First-principles data

Calculations on a ZrNiSi<sub>2</sub>(010) slab [Pmn2<sub>1</sub>] (11.3 Å film) with DFT-PBEsol yield a mean nearest-neighbour distance of 2.425 Å, a z<sub>max</sub> − z<sub>min</sub> of the slab's atomic positions of 9.543 Å and a minimum atomic pair distance r<sub>min</sub> of 2.308 Å. Measurements on NbFeSb (F-43m) find a band gap of 0.41 eV (room-temperature FTIR reflectance). Calculations on niobium iron antimonide [F-43m] with PW91 yield a calculated largest E<sub>g</sub> near the Fermi energy of 0.544 eV and a calculated energy gap between occupied and unoccupied states of 0.544 eV. Calculations on neutral V<sub>Si</sub> (site 1 of 2) in 6R-calcium disilicide [R-3m] (24-atom cell) with DFT (LDA) yield a D(E) averaged from about 0.4 eV below to about 0.4 eV above E<sub>F</sub> of 0.260 states/eV per atom. With r2SCAN+rVV10, we obtain for a nanosheet of ScGe<sub>2</sub>SbS<sub>5</sub> [P3m1] (1 layer) a cleaving energy of 0.36 J/m². Experimentally, bulk AlN (phase not stated) has a band gap of 5.9 eV (298 K, listed as indirect). Calculations on the (110) surface of AlN [Fm-3m] (4.3 Å film) with DFT-r2SCAN (remark: doubtful: the gap is so narrow that the bands may be crossed or inverted) yield a calculated band-gap energy of 0.06 eV. Calculations on As<sub>Ge</sub> in GeSi<sub>5</sub> [P-1] (1 in 4) with DFT-PBE yield a cell parameter a of 3.896 Å, a cell parameter along the b axis of 6.752 Å, a c lattice constant of 10.26 Å, a doped-site bond distance d<sub>avg</sub>, averaged over the 4 nearest neighbours of 2.470 Å and a change in average atomic volume of -0.273 %. Calculations on a nanosheet of P-copper tungsten sulfide (4 layers) with PBE+D3(BJ) yield an EA of 4.28 eV. With BLYP, we obtain for a MnCoPdNi(110) slab [Pmm2] (8.5 Å film) a work function of 4.19 eV.